First-principles data

## Li2La3C (space group I4/mmm)
r2SCAN meta-GGA results
remark: the magnetic order is undecided
maximum local moment m_max: 0.09 μ_B
net magnetization: 0.08 T
absolute spin polarisation at the Fermi level: 27 %

## FeNi3Pt2 (space group Cmmm)
r2SCAN meta-GGA results
maximum local moment m_max: 3.32 μ_B
net magnetization: 0.98 T
absolute spin polarisation at the Fermi level: 46 %
min(E_non-FM) − E_FM: 56 meV per magnetic atom

## Ti2CuHg (space group P4mm)
r2SCAN meta-GGA results
maximum local moment m_max: 1.02 μ_B
net magnetization: 0.02 T
absolute spin polarisation at the Fermi level: 4 %
min(E_non-FM) − E_FM: -10.1 meV per magnetic atom

## RbMnZnAs2 (space group P42/mmc)
r2SCAN meta-GGA results
maximum local moment m_max: 3.88 μ_B
net magnetization: 0.38 T
absolute spin polarisation at the Fermi level: 100 %
min(E_non-FM) − E_FM: 47 meV per magnetic atom

## K3PtO4 (space group I4/mmm)
r2SCAN meta-GGA results
maximum local moment m_max: 0.85 μ_B
net magnetization: 0.00 T
min(E_non-FM) − E_FM: -6 meV per magnetic atom

## NbMoN3 (space group Cmcm)
r2SCAN meta-GGA results
remark: the magnetic order is undecided
maximum local moment m_max: 0.12 μ_B
net magnetization: 0.04 T
absolute spin polarisation at the Fermi level: 11 %
min(E_non-FM) − E_FM: 2 meV per magnetic atom

## MoFeSi (space group Cmcm)
r2SCAN+rVV10 results
maximum local moment m_max: 1.77 μ_B
net magnetization: 0.00 T
absolute spin polarisation at the Fermi level: 0.00 %
min(E_non-FM) − E_FM: -12 meV per magnetic atom

## Ti6Pd7Al16 (space group I4mm)
r2SCAN meta-GGA results
remark: the magnetic order is undecided
maximum local moment m_max: 0.94 μ_B
net magnetization: 0.07 T
absolute spin polarisation at the Fermi level: 18 %
min(E_non-FM) − E_FM: 7 meV per magnetic atom

## KMn5Ge3 (space group Cmcm)
r2SCAN meta-GGA results
maximum local moment m_max: 3.89 μ_B
net magnetization: 0.00 T
absolute spin polarisation at the Fermi level: 0.00 %
min(E_non-FM) − E_FM: -149 meV per magnetic atom

## Ca5Tc6O24 (space group C2)
r2SCAN meta-GGA results
remark: the magnetic order is undecided
maximum local moment m_max: 0.41 μ_B
net magnetization: 0.05 T
absolute spin polarisation at the Fermi level: 100 %
min(E_non-FM) − E_FM: -1 meV per magnetic atom

## CaCu3V4O12 (space group Im-3)
r2SCAN meta-GGA results
maximum local moment m_max: 0.68 μ_B
net magnetization: 0.06 T
absolute spin polarisation at the Fermi level: 100 %

## La48Ni15N (space group Cm)
r2SCAN meta-GGA results
remark: the magnetic order is undecided
maximum local moment m_max: 0.14 μ_B
net magnetization: 0.00 T
absolute spin polarisation at the Fermi level: 0.00 %

## Co2Rh (space group Cmcm)
r2SCAN meta-GGA results
maximum local moment m_max: 2.08 μ_B
net magnetization: 1.55 T
absolute spin polarisation at the Fermi level: 69 %
min(E_non-FM) − E_FM: 172 meV per magnetic atom

## Ba2RhHO2 (space group Immm)
r2SCAN meta-GGA results
maximum local moment m_max: 0.13 μ_B
net magnetization: 0.03 T
absolute spin polarisation at the Fermi level: 86 %
min(E_non-FM) − E_FM: 8 meV per magnetic atom

## Tm6MgSb2 (space group P-62m)
r2SCAN meta-GGA results
remark: 4f moments left out; the magnetic order is undecided
maximum local moment m_max: 0.16 μ_B
net magnetization: 0.00 T
absolute spin polarisation at the Fermi level: 0.00 %

## ZnFe2(AsO3)2(OH)2 (space group C2/m)
r2SCAN+U results
maximum local moment m_max: 3.99 μ_B
net magnetization: 0.00 T
min(E_non-FM) − E_FM: -13 meV per magnetic atom

## CaCrB4 (space group Cmmm)
r2SCAN meta-GGA results
maximum local moment m_max: 2.06 μ_B
net magnetization: 0.00 T
min(E_non-FM) − E_FM: -262 meV per magnetic atom

## cobalt orthoborate kotoite
r2SCAN+U results
remark: the magnetic order is undecided
maximum local moment m_max: 2.63 μ_B
net magnetization: 0.33 T
min(E_non-FM) − E_FM: -8 meV per magnetic atom

## Ti2O3 (space group Immm)
r2SCAN+U results
maximum local moment m_max: 0.64 μ_B
net magnetization: 0.00 T

## Mn4Sn3 (space group Pnma)
r2SCAN meta-GGA results
maximum local moment m_max: 3.85 μ_B
net magnetization: 1.24 T
absolute spin polarisation at the Fermi level: 30 %
min(E_non-FM) − E_FM: 19 meV per magnetic atom

## KMn2(PO4)3 (space group P213)
r2SCAN+U results
maximum local moment m_max: 2.59 μ_B
net magnetization: 0.00 T
min(E_non-FM) − E_FM: -5 meV per magnetic atom

## Gd2YHO3ClF (space group P-3m1)
r2SCAN+rVV10 results
maximum local moment m_max: 6.85 μ_B
net magnetization: 0.00 T
min(E_non-FM) − E_FM: -4 meV per magnetic atom

## Ba3IrO6 (space group P21/c)
r2SCAN meta-GGA results
maximum local moment m_max: 1.19 μ_B
net magnetization: 0.00 T
min(E_non-FM) − E_FM: -24.3 meV per magnetic atom

## MnO2 (manganese dioxide) (space group Pbca)
r2SCANh results
maximum local moment m_max: 2.47 μ_B
net magnetization: 0.00 T
min(E_non-FM) − E_FM: -30 meV per magnetic atom
experiment: MnO2 (P42/mnm): ordered moment = 2.34 μB (for Mn)

## Ca8Pa7TeF48 (space group I4mm)
r2SCAN meta-GGA results
remark: the magnetic order is undecided
maximum local moment m_max: 0.82 μ_B
net magnetization: 0.06 T

## Al7RuWSi15O42(O2)3 (space group P1)
r2SCAN+rVV10 results
maximum local moment m_max: 2.73 μ_B
net magnetization: 0.07 T

## BaMn3Co8Si3P2 (space group P4/mmm)
r2SCAN meta-GGA results
maximum local moment m_max: 3.09 μ_B
net magnetization: 0.00 T
absolute spin polarisation at the Fermi level: 0.00 %
min(E_non-FM) − E_FM: -5 meV per magnetic atom

## AlV3O6 (space group R-3)
r2SCAN meta-GGA results
maximum local moment m_max: 1.51 μ_B
net magnetization: 0.00 T
min(E_non-FM) − E_FM: -26 meV per magnetic atom

## Cs2Ba14Ti2O17 (space group P4/nmm)
r2SCAN+rVV10 results
remark: the magnetic order is undecided
maximum local moment m_max: 0.04 μ_B
net magnetization: 0.00 T
absolute spin polarisation at the Fermi level: 0.00 %

## Zr4Fe7Si (space group P-3m1)
r2SCAN meta-GGA results
maximum local moment m_max: 2.69 μ_B
net magnetization: 0.79 T
absolute spin polarisation at the Fermi level: 0.00 %
min(E_non-FM) − E_FM: 5 meV per magnetic atom

## Lu6Zr21C26 (space group R-3m)
r2SCAN meta-GGA results
maximum local moment m_max: 0.02 μ_B
net magnetization: 0.01 T
absolute spin polarisation at the Fermi level: 19 %

## Na2CoTeO6 (space group R3)
r2SCAN+U results
maximum local moment m_max: 0.97 μ_B
net magnetization: 0.00 T
min(E_non-FM) − E_FM: -1 meV per magnetic atom